Simulation summary

Compound & Symmetry & Functional & Remark & Average volume per atom [Å3/atom] & experimental value \\
\hline
Ba$_4$HfZrO$_8$ & Cmmm, #65 & GGA-PBEsol & - & 17 & - \\
RbKSe$_5$ & Cm, #8 & r2SCAN+D3(BJ) & - & 29 & - \\
ScTe & P4/nmm, #129 & PET-OMAD-S (machine-learned potential) & - & 24 & ScTe (P63/mmc): volume 24.71 Å³/atom (293 K, diffraction) \\
hexagonal WC & P-6m2 & GGA-PBEsol & - & 10 & volume 10.32 Å³/atom (diffraction) \\
CdYCu & P$\bar{6}$2m, #189 & LDA & - & 19 & - \\
CaAg$_2$Si$_2$ & Fmmm, #69 & PET-MAD-S 1.6 (machine-learned potential) & - & 19 & - \\
LaBiFe2O6 & R32 & GGA-PBEsol & doubtful & 11 & - \\
Pt$_2$BiSbSe$_2$ & Pm, #6 & GGA-PBEsol & - & 23 & - \\
Sc$_4$SnBiN$_2$ & P$\bar{6}$m2, #187 & r2SCAN+D3(BJ) & - & 17 & - \\
MoAl$_5$ & R32, #155 & PET-OMat-S (machine-learned potential) & - & 15 & MoAl5 (R-3c): volume 15.47 Å³/atom (diffraction) \\
ZrCoGa2 & Cmcm & r²SCAN & - & 15 & - \\
PtCoCu$_2$Al$_4$ & I4/mmm, #139 & rVV10 & - & 13 & - \\
CsCuCdS2 & Cmme & HSE & - & 28 & - \\
FeCuPd$_8$Pt & Cm, #8 & r²SCAN & - & 15 & - \\
AlInB4SbAs5 & Cm & PET-OMAD-S (machine-learned potential) & - & 18 & - \\
Zr$_{12}$C$_6$AsP$_2$Se$_3$ & P$\bar{6}$2m, #189 & HSE & - & 16 & - \\